Simulation summary

Calculations on PdAsS (space group P2$_1$3) with optB86b-vdW yield an electronic DOS in a window of about ±0.4 eV centered on the Fermi energy of 0.439 states/eV per atom. With DFT (LDA), we obtain for Ti$_2$GaC MAX phase (space group P6$_3$/mmc) an electronic DOS in a window of about ±0.4 eV centered on the Fermi energy of 0.404 states/eV per atom. With DFT (LDA), we obtain for substitutional palladium on the silicon site (PdSi) in Hf$_2$Si (hafnium silicide) (space group I4/mcm) (substituted fraction x = 1/8) an electronic DOS in a window of about ±0.4 eV centered on the Fermi energy of 0.659 states/eV per atom. Calculations on P substituting for O in AmO2 (space group Fm-3m) (1 in 16) with DFT-HSE06 (remark: doubtful) yield an electronic DOS in a window of about ±0.4 eV centered on the Fermi energy of 0.354 states/eV per atom and a spin polarization P close to the Fermi level of 94.00 %. Calculations on Ce$_2$U$_2$B$_3$C$_5$ (space group Pmm2) with SCAN yield an electronic DOS in a window of about ±0.4 eV centered on the Fermi energy of 0.798 states/eV per atom. With DFT-HSE06, we obtain for Pt substituting for Rh (site 2 of 3) in Sr2Rh4NiSb3 (space group C222) (1 in 12) an electronic DOS in a window of about ±0.4 eV centered on the Fermi energy of 0.487 states/eV per atom, a spin polarization P close to the Fermi level of -11.19 %, a total magnetic moment per cell of 1.293 Bohr magnetons and a maximum local spin moment of 1.062 Bohr magnetons. With vdW-DF-cx, we obtain for substitutional cobalt on the gold site (CoAu) in beta-Ti$_3$Au (space group Pm$\bar{3}$n) (25% Co-doped) an electronic DOS in a window of about ±0.4 eV centered on the Fermi energy of 1.234 states/eV per atom. With DFT-HSE06, we obtain for a neutral N interstitial in HfNb2WN4 (space group P-6m2) (32-atom cell) an electronic DOS in a window of about ±0.4 eV centered on the Fermi energy of 0.236 states/eV per atom. Calculations on the neutral boron interstitial (B$_{\mathrm{i}}$) in Pt-Pd compound Pt$_5$Pd (space group P4/mmm) (24-atom simulation cell) with r2SCAN+SOC yield an electronic DOS in a window of about ±0.4 eV centered on the Fermi energy of 1.237 states/eV per atom. Calculations on a neutral Ag-on-Sc antisite (next to 4 Ag and 9 Sc) in Sc4RuAg (space group P4/mmm) (24-atom cell) with DFT-r2SCAN yield an electronic DOS in a window of about ±0.4 eV centered on the Fermi energy of 0.906 states/eV per atom. Calculations on substitutional gold on the nickel site (AuNi) in Ta-Ni compound Ta$_3$Ni (space group Pm$\bar{3}$n) (substituted fraction x = 1/8) with DFT-PBEsol yield an electronic DOS in a window of about ±0.4 eV centered on the Fermi energy of 1.040 states/eV per atom. Calculations on substitutional gallium on the germanium site (GaGe) (next to 6 Ni and 3 Pd) in PdNiGe (palladium nickel germanide) (space group P31m) (substituted fraction x = 1/9) with HISS yield an electronic DOS in a window of about ±0.4 eV centered on the Fermi energy of 0.221 states/eV per atom. With AM05, we obtain for the Ca-Cu-In compound CaCuIn$_2$ (space group Cmcm) an electronic DOS in a window of about ±0.4 eV centered on the Fermi energy of 0.336 states/eV per atom. With DFT-HSE06, we obtain for substitutional chlorine on the sulfur site (ClS) (site 4 of 4) in In$_3$GaS$_4$Te$_2$ (space group Cm) (substituted fraction x = 1/12) an electronic DOS in a window of about ±0.4 eV centered on the Fermi energy of 0.083 states/eV per atom. Calculations on substitutional carbon on the nitrogen site (CN) in antiperovskite Co$_3$CuN (substituted fraction x = 1/8) with r2SCAN+rVV10 yield an electronic DOS in a window of about ±0.4 eV centered on the Fermi energy of 0.519 states/eV per atom, a spin polarization P close to the Fermi level of -61.13 %, a total magnetic moment per cell of 39.48 Bohr magnetons and a maximum local spin moment of 1.646 Bohr magnetons. With vdW-DF2, we obtain for the Ba-Au-Al-Sn compound BaAu$_2$AlSn (space group P4/nmm) an electronic DOS in a window of about ±0.4 eV centered on the Fermi energy of 0.494 states/eV per atom. Calculations on HfTa$_2$SnSe$_8$ (hafnium tantalum tin selenide) (space group P2/m) with DFT-r2SCAN yield an electronic DOS in a window of about ±0.4 eV centered on the Fermi energy of 0.217 states/eV per atom. With DFT-HSE06, we obtain for Mn$_3$Fe$_8$Si$_5$ (manganese iron silicide) (space group Pm$\bar{3}$m) an electronic DOS in a window of about ±0.4 eV centered on the Fermi energy of 0.222 states/eV per atom, a spin polarization P close to the Fermi level of 66.57 % and a maximum local spin moment of 3.463 Bohr magnetons. With DFT-r2SCAN, we obtain for the Sc-Ru-Bi compound Sc$_6$RuBi$_2$ (space group P$\bar{6}$2m) an electronic DOS in a window of about ±0.4 eV centered on the Fermi energy of 0.924 states/eV per atom. With rMS-RPBEl, we obtain for HfZr$_3$Se$_4$Te$_4$ (space group Cm) an electronic DOS in a window of about ±0.4 eV centered on the Fermi energy of 0.204 states/eV per atom. With vdW-DF-cx, we obtain for the Sr-Ir-Au-In compound Sr$_2$IrAuIn$_4$ (space group Amm2) an electronic DOS in a window of about ±0.4 eV centered on the Fermi energy of 0.476 states/eV per atom. Calculations on Ruddlesden–Popper Sr$_2$LaMn$_2$O$_7$ with DFT-PBEsol yield an electronic DOS in a window of about ±0.4 eV centered on the Fermi energy of 0.148 states/eV per atom, a spin polarization P close to the Fermi level of 23.34 % and a maximum local spin moment of 2.798 Bohr magnetons. When it is measured, the ordered moment is 2.63 μB (bilayer Ruddlesden-Popper, tetragonal, type-A AFM, for Mn, 20 K, single crystal neutron diffraction). Calculations on Cd2Pt2SiGe (space group Pmc21) with r2SCAN+rVV10 yield an electronic DOS in a window of about ±0.4 eV centered on the Fermi energy of 0.305 states/eV per atom. With vdW-DF3-opt2, we obtain for the neutral hydrogen interstitial (H$_{\mathrm{i}}$) in Ti-Al compound Ti$_2$Al (space group I4/mmm) (27-atom simulation cell) an electronic DOS in a window of about ±0.4 eV centered on the Fermi energy of 0.900 states/eV per atom. With DFT (LDA), we obtain for substitutional arsenic on the selenium site (AsSe) in Cu$_2$HgSnSeTe$_3$ (space group Cm) (substituted fraction x = 1/4) an electronic DOS in a window of about ±0.4 eV centered on the Fermi energy of 0.274 states/eV per atom. With SG4, we obtain for a neutral aluminum vacancy (VAl) (next to 6 Al and 8 Ru) in Ru-Ir-Cu-Al compound Ru$_3$IrCu$_2$Al$_6$ (space group P4/mmm) (48-atom simulation cell) an electronic DOS in a window of about ±0.4 eV centered on the Fermi energy of 0.575 states/eV per atom. With r2SCAN+SOC, we obtain for substitutional zinc on the vanadium site (Zn$_{\mathrm{V}}$) in L10 VIr (substituted fraction x = 1/16) an electronic DOS in a window of about ±0.4 eV centered on the Fermi energy of 1.020 states/eV per atom. With r2SCAN+rVV10, we obtain for Pt$_4$Ni$_4$Ge$_5$Si$_3$ (space group Cm) an electronic DOS in a window of about ±0.4 eV centered on the Fermi energy of 0.307 states/eV per atom. With SOGGA, we obtain for a neutral Ru vacancy (4-fold site) in ZrRu6P4 (space group P-6m2) (33-atom cell) an electronic DOS in a window of about ±0.4 eV centered on the Fermi energy of 0.466 states/eV per atom. Calculations on Sc$_4$P$_3$Se (space group Pm$\bar{3}$m) with MS1 yield an electronic DOS in a window of about ±0.4 eV centered on the Fermi energy of 0.222 states/eV per atom. Calculations on substitutional niobium on the tantalum site (NbTa) (site 1 of 2) in HfTa$_3$C$_4$ (hafnium tantalum carbide) (space group I4/mmm) (substituted fraction x = 1/12) with DFT-PBEsol yield an electronic DOS in a window of about ±0.4 eV centered on the Fermi energy of 0.289 states/eV per atom. Calculations on Fe2CoNi5 (space group Pbam) with DFT-r2SCAN yield an electronic DOS in a window of about ±0.4 eV centered on the Fermi energy of 0.536 states/eV per atom, a spin polarization P close to the Fermi level of -49.59 % and a maximum local spin moment of 3.133 Bohr magnetons.